Calculated properties

We ran DFT (r2SCAN) on a neutral Yb vacancy in YbP (space group Fm-3m) (32-atom cell, Yb-rich) (remark: doubtful) and found that its defect formation energy is 6.49 eV. When hexagonal Ba2CuZn(10-10) (space group P6_3/mmc) (thickness t = 3.9 Å) is calculated with DFT (PBEsol), the surface energy is 0.67 J/m². We ran BLYP on a slab cut parallel to the (110) plane of NiSe (nickel(II) selenide) (around 9 angstroms thick, outermost selenium swapped out for sulfur) and found that its density of states within about 0.2 eV of the Fermi level is 0.950 states/eV per atom. We ran DFT (PBEsol) on tetragonal Hf4NiGe (space group I422) and found that its lowest optical phonon at the zone centre (negative if imaginary) is 49.58 cm⁻¹. When trigonal Ru3RhPt2(11-20) (space group P3m1) (thickness t = 4.1 Å) is calculated with DFT (PBEsol), the work function is 4.87 eV. We ran EAM (force field) on tetragonal ZrTi4Fe5 (space group P4/mmm) and found that its shear modulus (Hill average) is 54.16 GPa, its Young's modulus (Hill average) is 143.9 GPa, its elastic constant C11 is 178.9 GPa, its elastic constant C12 is 122.9 GPa, its elastic constant C13 is 123.2 GPa and its elastic constant C33 is 162.4 GPa. When trigonal MgZn2N2 (space group P-3m1) is calculated with WC, the calculated band gap is 0.38 eV. When a 2D form of orthorhombic LaAt3 (space group Cmcm) (2-layer stack) is calculated with rVV10, the calculated band gap is 1.53 eV. When Ga substituting for Si (site 2 of 2) in Pt10GeSi4 (space group P-1) (1 in 8) is calculated with hybrid DFT (HSE06), the density of states within about 0.4 eV of the Fermi level is 0.184 states/eV per atom. We ran DFT (LDA) on a neutral Ga vacancy (site 1 of 5) in InGa5AlP7 (space group Imm2) (28-atom cell, from the pure elements) (remark: doubtful: it includes the strain energy of another functional's geometry) and found that its defect formation energy is 4.58 eV. We ran rSCAN on rhombohedral LaFeAl2O6 (space group R3) (remark: not the ground state; doubtful: it includes the strain energy of another functional's geometry) and found that its energy of formation is -3.00 eV per atom. We ran DFT (r2SCAN) on the neutral nitrogen vacancy (site 2 of 4) in orthorhombic Sc5In3N8 (space group Fmm2) (32-atom simulation cell) and found that its mean outward shift of the defect site's first shell of neighbours is 0.037 Å and its largest shift of a host atom is 0.129 Å. Measurements on SnS0.8Se1.2 (alloy, P-3m1) find an optical gap of 1.53 eV (300 K, piezoreflectance). When trigonal Sn5S4Se6 (space group P3m1) is calculated with AK13, the calculated widest gap near the Fermi level is 0.971 eV and the calculated gap between filled and empty levels is 0.971 eV. When barium replacing lanthanum in rhombohedral Na2LaO6I (space group R-3) (1 in every 7 substituted) is calculated with PBEsol+D3, the net spin moment of the cell is 0.925 μB and the largest spin moment on one atom is 0.037 μB. We ran BEEF-vdW on AuSn2Sb (space group R3m) and found that its density of states within about 0.2 eV of the Fermi level is 0.511 states/eV per atom and its mean Fermi velocity is 8.306 10⁵ m/s. When the (001) facet of orthorhombic Lu2Te3 (lutetium(III) telluride) (space group Fddd) (thickness t = 6.3 Å) is calculated with MACE-MPA-0 (machine-learned potential), the surface energy is 0.37 J/m². We ran DFT (PBEsol) on monoclinic Ni2GeSi (space group P2_1/m) and found that its lowest optical phonon at the zone centre (negative if imaginary) is 127.1 cm⁻¹. When orthorhombic Pd3Se(100) (space group Cmcm) (thickness t = 3.8 Å) is calculated with r²SCAN+SOC, the density of states within about 0.2 eV of the Fermi level is 0.790 states/eV per atom. We ran DFT (r2SCAN) on tetragonal LiIn2BiS2 (space group I-4m2) and found that its density of states within about 0.4 eV of the Fermi level is 0.097 states/eV per atom, its shear modulus (Hill average) is 15.79 GPa, its Young's modulus (Hill average) is 41.42 GPa, its elastic constant C11 is 73.79 GPa, its elastic constant C12 is 25.37 GPa and its elastic constant C13 is 30.52 GPa. We ran r²SCAN+D3(BJ) on tetragonal Ag4Cu(101) (space group P4/nmm) (thickness t = 11.3 Å) and found that its density of states within about 0.2 eV of the Fermi level is 0.260 states/eV per atom. We ran TASK on bismuth replacing antimony in trigonal HgSbAs (space group P3m1) (1 in every 9 substituted) (remark: doubtful) and found that its density of states within about 0.4 eV of the Fermi level is 0.245 states/eV per atom. When monoclinic BaCu4P2(110) (space group C2/m) (thickness t = 11.4 Å) is calculated with DFT (LDA), the surface energy is 1.32 J/m². When the (10-10) surface of Hf2Mn3Ga (space group P63/mmc) (12.7 Å film) is calculated with DFT (PBEsol), the density of states within about 0.2 eV of the Fermi level is 0.963 states/eV per atom, the spin polarisation near the Fermi level is 4.06 % and the largest spin moment on one atom is 3.095 μB. We ran DFT (PBEsol) on cubic HfPo(001) (space group Fm-3m) (thickness t = 8.9 Å) and found that its work function is 3.55 eV. We ran r²SCAN+rVV10 on cubic Ca2Rh6B(111) (space group Fm-3m) (thickness t = 4.7 Å) and found that its surface energy is 1.82 J/m². We ran DFT (PBEsol) on monoclinic In3Al2N3P2 (space group Cm) and found that its volume is 16.6 Å³ per atom. When cubic LaYAg2 (space group Fm-3m) is calculated with DFT (PBEsol), the lowest optical phonon at the zone centre (negative if imaginary) is 60.42 cm⁻¹. When orthorhombic Ba2AgGa3 (space group Fmmm) is calculated with hybrid DFT (HSE06), the density of states within about 0.4 eV of the Fermi level is 0.541 states/eV per atom. We ran HISS on a neutral Al vacancy (next to 8 Ag and 4 Al) in Ag4CuAl3 (space group P2/m) (32-atom cell) and found that its density of states within about 0.4 eV of the Fermi level is 0.224 states/eV per atom. We ran DFT (PBEsol) on monoclinic La2Ni3Ga2 (space group P2_1/m) and found that its density of states within about 0.4 eV of the Fermi level is 0.672 states/eV per atom. When trigonal CaTlSbCl6 (space group P312) is calculated with DFT (r2SCAN), the volume is 32.5 Å³ per atom. We ran hybrid DFT (HSE06) on the (100) surface of Cu2GeS2Te (space group Imm2) (7.8 Å film) and found that its calculated band gap is 1.16 eV.